Calculated properties

Formula  Space group  System  Theory  Remark  Result  observed
SrVNiAs2  I-4m2  -  DFT (r2SCAN)  -  ΔEf -0.85 eV atom⁻¹  -
RbBrF6 (rubidium hexafluorobromate)  R-3m  under biaxial strain of +3% in the (10-10) plane  hybrid DFT (HSE06)  without LO-TO splitting  top zone-centre optical mode 593 1/cm  unstrained RbBrF6 (R-3): highest zone-centre phonon 564 cm⁻¹ (powder, Raman spectroscopy at room temperature)
Heusler FeCo2Ge  Fm-3m  +2.4% uniaxial strain along [110]  hybrid DFT (HSE06)  -  lowest q = 0 optical phonon frequency ν_opt (minus sign if imaginary) 184.9 1/cm  -
chalcopyrite magnesium silicon phosphide  -  -2.25% uniaxial deformation along [001]  DFT-PBEsol  -  volume 20.6 Å^3/atom  unstrained MgSiP2 (I-42d): volume 20.65 Å³/atom (diffraction)